DFT results

zinc-blende GaP (F-43m), (110) surface, 3.9 Å film / revPBE / calculated E_g (direct) 2.132 eV [measured: bulk GaP (F-43m): smallest direct gap = 2.9 eV (0 K)]
TaAsP (C2/m), (100) surface, 4.0 Å film / PBE / surface energy per unit area 1.07 J/m²
(110)-oriented ZB InP surface, 6.2 Å thick layer / revPBE / calculated E_g (direct) 1.155 eV [measured: bulk InP (zincblende, F-43m): band gap = 1.34 eV (300 K, direct)]
RuCoNiAl (F4̄3m, #216), neutral antisite Al on the Ni sublattice (Al_Ni), 32-atom supercell, elemental reference states / MACE-MPA-0 (machine-learned potential) / defect formation enthalpy ΔH_f -1.69 eV
Mg₅ZnS₆ (Cmmm, #65), neutral Mg-site vacancy (V_Mg) (site 3 of 3), 24-atom simulation cell / rSCAN (remark: doubtful: the moment doesn't fit the electron count, so bands are partly filled on this k-mesh) / total spin magnetic moment of the cell 1.407 Bohr magnetons / largest on-site spin moment 0.129 Bohr magnetons
ordered W₀.₅Mo₀.₅SSe (P1, #1) / PBE0@PBE / calculated largest spacing between adjacent energy levels near the Fermi level 2.012 eV / calculated E_LUMO − E_HOMO 2.012 eV [measured: W0.5Mo0.5SSe (alloy, P63/mmc): optical gap = 1.74 eV (nanostructure, UV-Vis absorbance)]
LiCuO (I4/mmm), Cd substituting for Li, 1 in 12 / PBE / a-axis lattice constant 8.554 angstrom / cell parameter along the c axis 3.904 angstrom / avg. dopant–NN distance (4 neighbors) 2.725 angstrom / volume change per atom 1.813 %
ordered Ge₁.₅Si₁.₅N₄ (R3, #146), neutral Ge-site vacancy (V_Ge), 28-atom simulation cell / PBE / total spin magnetic moment of the cell 4 Bohr magnetons / largest on-site spin moment 0.832 Bohr magnetons
ordered Si₀.₅Ge₀.₅ (I4̄m2, #119), Ga replacing Si (Ga_Si) (next to 2 Ge and 2 Si), substitution level 1/15 / r2SCAN (remark: doubtful: it includes the strain energy of another functional's geometry) / substitution energy 0.45 eV
CoNiSi4 (R-3m), neutral Si-on-Ni antisite, 24-atom cell, from the pure elements / PBEsol / defect formation enthalpy ΔH_f 3.13 eV
ordered Al₀.₅In₀.₂₅Ga₀.₂₅Se (I222, #23) / PET-OMat-S (machine-learned potential) / ΔH_f -0.47 eV atom⁻¹
Bi3Te2Se (P3m1) / r²SCAN+D4 (remark: doubtful: it includes the strain energy of another functional's geometry) / ΔH_f -0.27 eV atom⁻¹
SnSi₅C₆ (P3m1, #156), neutral C-site vacancy (V_C) (site 2 of 6), 48-atom simulation cell / PBEsol / mean outward displacement of first-shell atoms from the defect site 0.044 angstrom / largest atomic shift in the host crystal 0.090 angstrom
(001)-oriented B1 LaSb surface, 6.5 Å thick layer / r²SCAN+D4 / surface energy per unit area 0.61 J/m²
LaNiBN (P4/nmm, #129) / RPBE / calculated energy gap 0.00 eV [measured: band gap = 0 eV (a metal, no gap)]
Rh₂CdPb₃ (Fmm2, #42) / PBE / V/N 22.1 Å³/atom
Zn2Al3 (Immm), (001) surface, 21.2 Å film / optB88-vdW / work function Φ 4.33 eV
Bi2Se3 (Pnma), (010) surface, 8.2 Å film / HSE06@PBE / E_vac − E_CBM 4.05 eV
ordered GaTe₀.₅Se₀.₂₅S₀.₂₅ (P3m1, #156) / PET-OMAD-S+D3(BJ) (machine-learned potential) / ΔH_f -0.39 eV atom⁻¹
(010)-oriented SnSi₂Ge₃ surface (Imm2, #44), hydrogen-terminated film, 12.1 Å thick / PBEsol / surface energy referenced to the bulk and molecular H₂ 0.272 J/m²
(001)-oriented ordered Hf₀.₅Zr₀.₅O₂ surface (P2₁, #4), 10.6 Å thick layer / HSE06@PBE / ionization potential (IP) 5.47 eV
BaPbCaWO6 (I-4) / MACE-MPA-0 (machine-learned potential) (remark: doubtful: the cell and its end members may not have kept one structure) / formation energy referenced to the I4/m phases of Ba₂CaWO₆ and Pb₂CaWO₆ 1.441 meV atom⁻¹
AlGaP2 (Pmmn), (001) surface, 21.6 Å film / RPBE (remark: doubtful: it includes the strain energy of another functional's geometry) / surface energy per unit area 0.33 J/m²
SrBiSbO6 (P312), (11-20) surface, 5.4 Å film / HSE06@PBE / ionization potential (IP) 7.92 eV